Computed values

Ca3MgO (space group No. 221); HSEsol+SOC; lowest q = 0 optical phonon frequency ν_opt (minus sign if imaginary): 156.7 cm⁻¹
Ni2AuCuIn8 (space group No. 89), shear strain of +2.25% between the [001] and [110] directions; HSEsol; electronic density of states near the Fermi level (within about 0.4 eV): 0.348 states/eV per atom
Hf3B2N (space group No. 164); PET-OMat-S (machine-learned potential); average volume per atom: 13.2 Å³/atom
FeSbO4 (space group No. 109); DFT (PBEsol); electronic density of states near the Fermi level (within about 0.4 eV): 0.362 states/eV per atom; spin polarization around the Fermi energy: -62.90 %; highest spin magnetic moment among all atomic sites: 2.557 μ_B
RhNi4 (space group No. 139); SevenNet-l3i5 (machine-learned potential); formation energy per atom: 0.05 eV per atom
tetragonal BaWO4, I41/a symmetry prior to optimization; r2SCAN meta-GGA; formation energy per atom: -2.88 eV per atom [measured: formation enthalpy = -402 kcal/mol (298 K)]
Sc2Pd6B (space group No. 225); DFT (PBEsol); electronic density of states near the Fermi level (within about 0.2 eV): 0.707 states/eV per atom
Zr4RuSi4 (space group No. 12), shear strain of +1.2% between the [010] and [001] directions; DFT (PBEsol); electronic density of states near the Fermi level (within about 0.2 eV): 0.481 states/eV per atom; elastic strain energy: 1.151 meV/atom; stress in shear: 1.829 GPa
Ta3B4 (space group Immm); DFT (PBEsol); formation energy per atom: -0.83 eV per atom
KLiZnS2 (space group No. 119); DFT (PBEsol); elastic stiffness coefficient c33: 54.02 GPa; elastic stiffness coefficient c44: 9.76 GPa; νH: 0.270; longitudinal wave velocity of the polycrystalline aggregate: 4.446 km s⁻¹; polycrystalline transverse sound velocity: 2.497 km s⁻¹; θD^el: 304.9 K
zincblende SrO; DFT (PBEsol); average volume per atom: 21.4 Å³/atom [measured: SrO (Fm-3m): volume = 17.19 Å³/atom (298 K, diffraction)]
Ge3SiC4 (space group Pm); r2SCAN meta-GGA; electronic density of states near the Fermi level (within about 0.2 eV): 0.201 states/eV per atom
FeAl (space group R-3m); r2SCAN meta-GGA (remark: not the ground state); net magnetic moment μ: 1.21 Bohr magnetons per atom
PbHfSiO5 (space group C2/c), on the lattice of CaHfSiO5; r2SCAN meta-GGA; calculated direct band gap: 3.982 eV
HfZrVS6 (space group R3), on the lattice of HfZrVSe6; vdW-DF; net magnetic moment μ: 0.11 Bohr magnetons per atom
HgSnZnSe3 (space group No. 156); DFT (PBEsol); electronic density of states near the Fermi level (within about 0.2 eV): 0.221 states/eV per atom
ZnPo (space group P63mc), +2% biaxial strain in the (0001) plane; r2SCAN meta-GGA (remark: doubtful: the gap is so narrow that the bands may be crossed or inverted); calculated direct band gap: 0.059 eV
double perovskite NaLa2TaO6, shear strain of +1.5% between the [010] and [001] directions; HSE06 hybrid DFT; calculated bandgap energy: 5.71 eV
Fe3Ir (space group No. 123); PBEsol+SOC; net magnetic moment μ: 2.17 Bohr magnetons per atom
Cu2CdGeS3Se (space group Cm); BLYP; reciprocal of the direction-averaged inverse hole effective mass: 0.287 m_0
Na2ZnSiTe4 (space group No. 82); HSE06 hybrid DFT; formation energy per atom: -0.61 eV per atom
Cs2Tl3I2Br3 (space group C2/m); r2SCAN meta-GGA; reciprocal of the direction-averaged inverse hole effective mass: 0.893 m_0
Ru3In2B2 (space group No. 65); HSE06 hybrid DFT; lowest q = 0 optical phonon frequency ν_opt (minus sign if imaginary): -39.22 cm⁻¹
Nb2RuCo3 (space group No. 166), biaxial ε∥ = +3%, (0001) plane; r2SCAN meta-GGA; perpendicular strain ε⊥ along the (0001) normal: -2.437 %